3R-NbSe2 (space group R3m) / HSE06+D3(BJ) / average volume per atom: 20.2 Å³ per atom [expt.: volume 21.62 Å³/atom (diffraction)]
YCd2SbO6 (space group R3) / HISS / frequency of the lowest Γ-point optical mode (negative values denote imaginary frequencies): 92.02 cm⁻¹
HfTaNbSi6 (space group P2) / PBEsol / average volume per atom: 14.8 Å³ per atom
Sn2TeS6 (space group P-31m) / PET-OMat-S+D3(BJ) (machine-learned potential) / average volume per atom: 23.2 Å³ per atom
Rb2MgSiS4 (space group I-42m) / MACE-MPA-0 (machine-learned potential) / E_f: -1.13 eV/atom
Pb2Cd2P3Sb (space group C2, monoclinic) / r2SCAN / mean distance between the lead site and the 4 closest atoms: 2.704 Å
Rb4RuO4 (space group C2/m) / LDA (remark: doubtful: the gap is so narrow that the bands may be crossed or inverted) / theoretical band gap Eg: 0.12 eV
ZnK2Cl4 (space group I4/mmm, tetragonal), on the lattice of Rb2ZnCl4 / r2SCAN / frequency of the lowest Γ-point optical mode (negative values denote imaginary frequencies): 58.17 cm⁻¹
Sc2Se2Te (space group Immm, orthorhombic) / r2SCAN / me*: 0.59 mₑ
FeSi2 (space group P4/mmm, tetragonal), +2% uniaxial strain along [001] / HSEsol / frequency of the lowest Γ-point optical mode (negative values denote imaginary frequencies): 234.1 cm⁻¹
CuMoV2 (space group P4/nmm, tetragonal) / PBEsol / DOS within ~0.2 eV of EF: 0.648 states/eV per atom
Ca4AsBiO (space group I4mm) / r2SCAN (remark: without LO-TO splitting) / highest-frequency Γ mode without LO–TO splitting: 363 cm⁻¹
BiTaNa2O6 (space group Fm-3m, cubic) / HSE06 (remark: doubtful: it includes the strain energy of another functional's geometry) / E_f: -1.87 eV/atom
Nb4N3 (space group R-3m, rhombohedral) / PET-MAD-S 1.6 (machine-learned potential) / modulus of rigidity (Hill average): 72.15 GPa / Hill-averaged Young's modulus: 191.0 GPa / elastic stiffness constant C11: 267.8 GPa / elastic stiffness constant C12: 78.87 GPa / elastic stiffness constant C13: 209.1 GPa / elastic stiffness constant C33: 317.9 GPa
MoTiTa2Si4 (space group Pmm2, orthorhombic) / PBEsol / elastic Debye temperature θD: 346.4 K
Pt2Co (space group Immm, orthorhombic), on the lattice of RhPt2 / PBEsol / magnetic moment: 0.88 μ_B/atom